Stillinger-Weber (force field) run on ordered ZnSe0.5Te0.5 in P3m1, trigonal, +2% equibiaxial strain in (10-10) finished: cell volume per atom = 26.2 Å^3/atom
EAM (force field) run on Ag in R-3m, rhombohedral finished: cell volume per atom = 17.1 Å^3/atom [measured: Ag (Fm-3m): volume = 17.05 Å³/atom (293 K, diffraction)]
HSE06 run on In2Ge2O5 in P-3m1 finished: calculated E_g (direct) = 1.229 eV
r2SCAN run on Mn3SnN in P-4m2, tetragonal (remark: doubtful: it includes the strain energy of another functional's geometry) finished: ΔE_f = -0.23 eV per atom
LDA run on ordered GaP0.4As0.4Sb0.2 in Cm, monoclinic finished: electron band mass = 0.04 m_0
LDA run on anatase-type ZrO2 in I4_1/amd, tetragonal, -3% equibiaxial strain in (110) finished: electron band mass = 0.56 m_0
PBE run on InGaNAs in R3m, rhombohedral finished: ΔE_f = -0.07 eV per atom
PBEsol run on SrCaGaTaO6 in I-4, tetragonal, +3.6% equibiaxial strain in (001) finished: cell volume per atom = 12.4 Å^3/atom
rigid-ion Morse (force field) run on MgSiO3 in R3c, rhombohedral finished: elastic stiffness c44 = 77.34 GPa, VRH Poisson's ratio = 0.305, v_L (polycrystal) = 9.423 km/s, polycrystalline transverse sound velocity = 4.991 km/s, Debye temperature Θ_D from the average sound velocity = 801.5 K [measured: MgSiO3 (orthorhombic): Poisson's ratio = 0.216 (single crystal, 298 K, Hill average from single-crystal elastic constants, Brillouin scattering); MgSiO3 (perovskite, Pnma): longitudinal speed of sound = 10.94 km/s (298 K, isotropic average), transverse speed of sound = 6.69 km/s (298 K); MgSiO3 (phase not stated): Debye temperature = 710 K]
r2SCAN0 run on rutile SnO2 in P42/mnm finished: calculated bandgap energy = 3.44 eV [measured: band gap = 3.6 eV (tetragonal)]
PBE run on CuZn in R-3m, rhombohedral finished: electronic density of states near the Fermi level (within about 0.2 eV) = 0.271 states/eV per atom
PBE run on TiTa2NbO8 in C2/m, monoclinic finished: calculated density = 7.436 g cm⁻³, average nearest-neighbour interatomic distance = 2.031 Å, unit-cell parameter a = 9.730 Å, b = 5.957 Å, cell length c = 4.860 Å, angle β between the conventional lattice vectors a and c = 90.61 degrees
PET-OMat-S+D3(BJ) (machine-learned potential) run on LuTlPI in R3m, rhombohedral finished: cell volume per atom = 30.2 Å^3/atom
LDA run on NbWCr2N2 in P4mm, tetragonal (remark: doubtful: the average over energy may be far from the value at the Fermi level itself, and can even change the other way) finished: electronic density of states near the Fermi level (within about 0.2 eV) = 0.408 states/eV per atom
PBEsol run on Mn2Fe3Co3 in Pmm2 (remark: doubtful) finished: unit-cell parameter a = 2.443 Å, b = 7.818 Å, cell length c = 4.244 Å, calculated density = 9.306 g cm⁻³, average nearest-neighbour interatomic distance = 2.397 Å
PBEsol run on TiMoC2 in P4/mmm, tetragonal, in the TiZrC2 lattice finished: Debye temperature Θ_D from the average sound velocity = 707.7 K
RPBE run on CuFePt3Ni3 in P-4m2, tetragonal finished: calculated bandgap energy = 0.00 eV
PBEsol run on Ga2TeSe in Pbcm (remark: doubtful: it includes the strain energy of another functional's geometry) finished: ΔE_f = -0.32 eV per atom
LDA run on ordered Si0.5Ge0.25Sn0.25 in P3m1, trigonal, +0.5% [0001] uniaxial strain finished: electronic density of states near the Fermi level (within about 0.2 eV) = 0.107 states/eV per atom, strain energy = 0.249 meV per atom, uniaxial tensile stress (negative in compression) = 0.712 GPa
MACE-MPA-0 (machine-learned potential) run on Pb2Mg3As2O2 in I4/mmm finished: ΔE_f = -1.00 eV per atom
MACE-MPA-0 (machine-learned potential) run on LiSbTe2 in Pmma, orthorhombic finished: total-energy difference E − E(ordered P-3m1) = 19.68 meV per atom
PBEsol run on D03 Fe3Ga in Fm-3m finished: electronic density of states near the Fermi level (within about 0.2 eV) = 0.832 states/eV per atom, average v_F = 2.601 10⁵ m/s, spin polarization around the Fermi energy = -38.86 %, largest single-site spin moment (m_max) = 2.378 μ_B [measured: ordered moment = 2.18 μB (for Fe, 298 K, site D)]
LDA run on B1 PbSe finished: VRH shear modulus G = 33.02 GPa, modulus of elasticity (Hill average) = 83.47 GPa, elastic stiffness c11 = 152.3 GPa, elastic stiffness c12 = 12.20 GPa, elastic stiffness c44 = 18.89 GPa [measured: shear modulus = 26.2 GPa (isotropic average of measured elastic constants), Young's modulus = 66.9 GPa (clausthalite), C11 = 123.7 GPa (rock salt, 298 K), C12 = 19.8 GPa (rock salt, 195.8 K), C44 = 15.9 GPa (rock salt, 298 K)]
PBE run on CaCu5-type YCo5 finished: net spin moment = 1.16 μB per atom [measured: saturation moment per atom = 1.39 μB (CaCu5 type, 4.2 K)]